{"compound": "Na2Si2O5", "space_group": "P21/c", "method": "r²SCAN", "static dielectric constant κ": 5.0}
{"compound": "Ba2CaWO6", "space_group": "I4/m", "method": "r²SCAN", "static dielectric constant κ": 26.0}
{"compound": "Fe1 Mg1 O8 Se2", "space_group": "I-4m2", "method": "r2SCAN+U and HSE06", "static dielectric constant κ": 10.9}
{"compound": "Mg1 O7 Se2", "space_group": "P-1", "method": "r²SCAN", "static dielectric constant κ": 5.1}
{"compound": "C6H12FeN8O8", "space_group": "P-1", "method": "r2SCAN and r2SCAN+rVV10", "static dielectric constant κ": 5.0}
{"compound": "Cd1 I6 Tl4", "space_group": "P4/mnc", "method": "r2SCAN and r2SCAN+rVV10", "static dielectric constant κ": 21.3}
{"compound": "α-copper(II) nitrate", "method": "r2SCAN and HSE06", "static dielectric constant κ": 4.3}
{"compound": "Ag2 Mg2 O6 Te1", "space_group": "C2/m", "method": "r²SCAN", "static dielectric constant κ": 6.8}
{"compound": "diiodine hexaoxide (IO3)", "space_group": "P-1", "method": "r2SCAN and r2SCAN+rVV10", "static dielectric constant κ": 20.6}
{"compound": "MgMoO4", "space_group": "Cmcm", "method": "r²SCAN", "static dielectric constant κ": 6.9, "measured": "MgMoO4 (C2/m): static permittivity = 7 (polycrystal, microwave measurement)"}
{"compound": "Br3 Cu1 K2", "space_group": "Pnma", "method": "r2SCAN and r2SCAN+rVV10", "static dielectric constant κ": 5.6}
{"compound": "Be2 S3 Zn1", "space_group": "Fdd2", "method": "r²SCAN", "static dielectric constant κ": 7.8}